DFT results

FeNbO$_{4}$ (C2/m) by r2SCAN+U => theoretical bandgap 2.7 eV [experimental value: FeNbO4 (alloy, Pbcn): band gap 2.08 eV (photoelectrochemical spectral response)]
cubic ZnIn2S4 (Fd-3m), start: r²SCAN by GW (G0W0 from r2SCAN) => theoretical bandgap 2.7 eV [experimental value: band gap 2.4 eV (spinel, 80 K, photoluminescence and resonant Raman)]
F$_{5}$MnTi (P$\bar{1}$) by HSE06 => theoretical bandgap 3.4 eV
Pt$_{3}$Sb$_{4}$Th$_{3}$ (I$\bar{4}$3d) by HSE06 => theoretical bandgap 1.3 eV
Ba$_{2}$O$_{4}$V (I4/mmm) by r2SCAN => theoretical bandgap 0.7 eV
NaAgAl2S4 (I-4) by HSE06 => theoretical bandgap 3.6 eV
YbHfO3 (Pnma) by HSE06 => theoretical bandgap 2.4 eV
Cs2PrSbSe (C2/m) by PBE (remark: 4f levels left out) => theoretical bandgap 1.3 eV
C$_{2}$CaO$_{3}$Tm$_{4}$ (R$\bar{3}$m) by r2SCAN (remark: 4f levels left out) => theoretical bandgap 0.2 eV
AgAl$_{3}$As$_{2}$Se$_{2}$ (P$\bar{4}$m2) by r2SCAN => theoretical bandgap 1.7 eV
TiHCl2 (C2/m) by r2SCAN+U => theoretical bandgap 1.6 eV
CuBeP (F-43m) by HSEsol => theoretical bandgap 1.4 eV